Computed values

Q: What does MACE-MPA-0 (machine-learned potential) give for InAlO3 (R3m) (remark: without LO-TO splitting)?
A: The top zone-centre optical mode is 620 cm⁻¹.

Q: What does PET-MAD-S 1.6 (machine-learned potential) give for Ti3W4 (Fmmm) (remark: without LO-TO splitting)?
A: The top zone-centre optical mode is 213 cm⁻¹.

Q: What does DFT (r2SCAN) give for ThPt2Si2 (I4/mmm) (-1.2% biaxial strain in the (100) plane) (remark: without LO-TO splitting)?
A: The top zone-centre optical mode is 431 cm⁻¹.

Task: estimate the MACE-MPA-0 (machine-learned potential) result for mercury(II) phosphide (Pn$\bar{3}$m) (remark: without LO-TO splitting).
Answer: top zone-centre optical mode 203 cm⁻¹

Q: What does DFT (LDA) give for ScF3 (Fm-3m) (remark: without LO-TO splitting)?
A: The top zone-centre optical mode is 474 cm⁻¹.
When ScF3 (Pm-3m) is measured, the highest zone-centre phonon is 520 cm⁻¹ (powder, infrared absorption band).

Q: What does SevenNet-l3i5 (machine-learned potential) give for MgZnSnO$_4$ (magnesium zinc tin oxide) (Imma) (remark: without LO-TO splitting)?
A: The top zone-centre optical mode is 655 cm⁻¹.

Task: estimate the PET-OMAD-S (machine-learned potential) result for In$_2$Sb$_2$SeTe$_5$ (Cm) (remark: without LO-TO splitting).
Answer: top zone-centre optical mode 166 cm⁻¹

Task: estimate the MEAM (force field) result for titanium aluminide (P$\bar{6}$m2) ((0001) plane strained biaxially by +3%, remaining dimensions unchanged) (remark: without LO-TO splitting).
Answer: top zone-centre optical mode 414 cm⁻¹

Q: What does PET-MAD-S 1.6 (machine-learned potential) give for HfTeF$_2$ (P4/mmm) (-1% biaxial strain parallel to (001)) (remark: without LO-TO splitting)?
A: The top zone-centre optical mode is 437 cm⁻¹.

Q: What does PET-OMat-S (machine-learned potential) give for intermetallic TiTaRuCo (P4mm) (remark: without LO-TO splitting)?
A: The top zone-centre optical mode is 282 cm⁻¹.

Task: estimate the DFT-PBEsol result for cesium silver bismuth bromide double perovskite (-0.75% uniaxial strain parallel to [111]) (remark: without LO-TO splitting).
Answer: top zone-centre optical mode 176 cm⁻¹
In experiments on unstrained Cs2AgBiBr6 (Fm-3m), the highest zone-centre phonon is 177.3 cm⁻¹ (single crystal, multi-wavelength Raman spectroscopy).

Task: estimate the PET-OMAD-S (machine-learned potential) result for NaCl-type lanthanum phosphide (remark: without LO-TO splitting).
Answer: top zone-centre optical mode 146 cm⁻¹

Task: estimate the DFT-PBE result for indium phosphide ((001) plane strained biaxially by +1%, remaining dimensions unchanged) (remark: without LO-TO splitting).
Answer: top zone-centre optical mode 276 cm⁻¹
Experiment gives unstrained InP (zincblende, F-43m) a highest zone-centre phonon of 308.2 cm⁻¹ (4.2 K, quoted from earlier work).

Q: What does PET-MAD-S 1.6+D3(BJ) (machine-learned potential) give for SnSi$_2$CGe$_2$ (P3m1) (remark: without LO-TO splitting)?
A: The top zone-centre optical mode is 749 cm⁻¹.

Q: What does DFT-PBE give for rhombohedral aluminum carbide (+3% biaxial strain parallel to (0001)) (remark: without LO-TO splitting)?
A: The top zone-centre optical mode is 851 cm⁻¹.
Experiment gives Al4C3 (R-3m) a highest zone-centre phonon of 864 cm⁻¹ (the highest of six Raman-active modes, at room temperature, by Raman spectroscopy, on a powder).

Q: What does PET-MAD-S 1.6 (machine-learned potential) give for a sheet of BiSnSbSe$_4$ (remark: without LO-TO splitting)?
A: The top zone-centre optical mode is 191 cm⁻¹.

Q: What does DFT-PBE give for In$_5$P$_3$As$_2$ (R3m) (remark: without LO-TO splitting)?
A: The top zone-centre optical mode is 309 cm⁻¹.

Q: What does GFN1-xTB (tight binding) give for Ga$_4$PAs$_2$Sb (P3m1) (remark: without LO-TO splitting)?
A: The top zone-centre optical mode is 310 cm⁻¹.

Q: What does DFT-PBEsol give for cooperite (platinum(II) sulfide) ([110], [001] shear strain component = +5.4%) (remark: without LO-TO splitting)?
A: The top zone-centre optical mode is 473 cm⁻¹.

Task: estimate the DFT-PBEsol result for fluorite-type nickel disilicide (remark: without LO-TO splitting).
Answer: top zone-centre optical mode 330 cm⁻¹

Task: estimate the DFT-PBE result for Ga$_3$As$_2$Sb (I$\bar{4}$m2) (remark: without LO-TO splitting).
Answer: top zone-centre optical mode 243 cm⁻¹

Task: estimate the DFT-PBEsol result for InGaAlP$_3$ (indium gallium aluminum phosphide) (P3m1) (remark: without LO-TO splitting).
Answer: top zone-centre optical mode 430 cm⁻¹

Task: estimate the PET-OMat-S (machine-learned potential) result for LiNiSe$_2$S$_2$ (P2/m) (remark: without LO-TO splitting).
Answer: top zone-centre optical mode 442 cm⁻¹

Task: estimate the MACE-MPA-0 (machine-learned potential) result for Sc$_5$Ga$_2$N$_7$ (scandium gallium nitride) (C2/m) (remark: without LO-TO splitting).
Answer: top zone-centre optical mode 610 cm⁻¹